LDA predicts that a neutral vacancy (VAg) in cubic Ag in Fm3̄m (27-atom host supercell, chemical potentials taken from the elemental phases) (remark: doubtful: it includes the strain energy of another functional's geometry) has a formation energy of 1.46 eV. When Ag (fcc, Fm-3m) is measured, the vacancy formation energy is 1.1 eV.

LDA gives the (100) surface of rutile GeO2 in P42/mnm (17.7 Å film) (remark: doubtful: it includes the strain energy of another functional's geometry) a surface energy of 1.33 J/m².

PBEsol gives a (001)-oriented monoclinic Al6 Ni5 Pd1 surface in C2/m (12.3 Å slab) a mean distance to the nearest neighbour of 2.464 Å, a distance between the film's outermost nuclei of 10.48 Å and a shortest distance between two atoms of 2.407 Å.

PET-OMat-S (machine-learned potential) gives a two-dimensional structure of ordered Mo₀.₇₅W₀.₂₅Te₂ a highest zone-centre vibration of the computed cell of 287.1 cm⁻¹.

PBEsol predicts that a (311)-oriented face-centered cubic Pd surface (10.5 Å slab) has a work function of 5.04 eV. Experimentally, Pd (fcc, Fm-3m) has a work function of 5.12 eV.

HSE06@PBE gives a (101̄0)-oriented wurtzite GaN surface in P6₃mc (11.2 Å slab) a theoretical band gap of 2.64 eV. Experiment gives bulk GaN (P63mc) a band gap of 3.45 eV (298 K, direct).

PBEsol gives a (112̄0)-oriented trigonal C1 N1 Ta2 surface in P3m1 (8.1 Å slab) a mean distance to the nearest neighbour of 2.003 Å, a distance between the film's outermost nuclei of 6.900 Å and a shortest distance between two atoms of 1.950 Å.

PBE gives hexagonal Hf1 N1 in P6₃/mmc (remark: doubtful) a mean Fermi velocity of 6.523 10⁵ m/s.

PBE gives the (10-11) surface of CoAl in R-3m (4.7 Å film) a work function of 4.48 eV.

r²SCAN gives the (110) surface of NiCuO4 in Imma (7.9 Å film) (remark: doubtful: it includes the strain energy of another functional's geometry) a surface energy of 0.96 J/m².

PET-MAD-S 1.6 (machine-learned potential) predicts that monoclinic Al4 As2 P1 Sb1 in Pm has a formation energy of -0.51 eV per atom.

PBEsol predicts that monoclinic O6 Pb2 S1 Se1 in Pm has a hole mass (harmonic mean over directions) of 1.891 m_e, a shear modulus (Hill average) of 20.07 GPa, a Young's modulus (Hill average) of 53.71 GPa, a highest zone-centre vibration of the computed cell of 897.6 cm⁻¹, a Poisson's ratio (Hill average) of 0.338 and a longitudinal speed of sound in a polycrystal of 3.458 km/s.

r²SCAN predicts that HfZrSi2 in P21/m has a density of states within about 0.2 eV of the Fermi level of 0.219 states/eV per atom.

PBEsol gives substitutional antimony on the phosphorus site (SbP) (site 2 of 2) in trigonal P1 Ti2 in P31m (1-in-9 replacement) a lattice constant a of 6.641 Å, a lattice constant c of 3.476 Å, a mean distance from the doped site to its 9 nearest neighbours of 2.729 Å and a change in volume per atom of 2.971 %.

HSE06@PBE gives 2H-CdI₂ a theoretical smallest direct gap of 3.447 eV. In the lab, CdI2 (P63mc) shows a smallest direct gap of 3.8 eV (at an unstated temperature, by optical reflectivity, on a single crystal).

HSE06 gives substitutional arsenic on the oxygen site (AsO) (next to 6 Mg) in tetragonal Cd1 Mg6 O8 Zn1 in P4/mmm (1-in-16 replacement) a theoretical widest gap near the Fermi level of 1.550 eV, a theoretical gap between filled and empty levels of 0.000 eV, a net spin moment of the cell of 1 μB and a largest spin moment on one atom of 0.368 μB.

PBEsol gives substitutional germanium on the phosphorus site (GeP) in rhombohedral Ga2 N1 P1 in R3m (1-in-7 replacement) a lattice constant a of 3.494 Å, a lattice constant c of 17.74 Å, a mean distance from the doped site to its 4 nearest neighbours of 2.334 Å and a change in volume per atom of 0.579 %.

PBEsol gives the (110) surface of Heusler Ni2MnSn in Fm-3m (4.2 Å film) a density of states within about 0.2 eV of the Fermi level of 0.721 states/eV per atom, a spin polarisation near the Fermi level of -17.68 % and a largest spin moment on one atom of 3.601 μB.

SevenNet-0 (machine-learned potential) gives triclinic Ge1 O12 Te4 Ti1 in P1̄ a bulk modulus of 22 GPa.

CHGNet 0.3.0 (machine-learned potential) predicts that a (110)-oriented L10 FePd surface in P4/mmm (7.6 Å slab) has a surface energy of 0.88 J/m².

LDA gives a sheet of SnSb2Se2Te2 in R3m (1 layer) (remark: doubtful) an ionization potential of 4.72 eV.

PBEsol gives a (101̄1)-oriented rhombohedral Fe1 Ni2 Pt2 surface in R3̄m (6.9 Å slab) a surface energy of 2.33 J/m².

PBE gives a (100)-oriented orthorhombic Cu2 Ni1 surface in Immm (5.0 Å slab) a work function of 4.52 eV.

LDA gives a (110)-oriented cubic BAs surface in F4̄3m (15.3 Å slab) an electron affinity of 4.89 eV.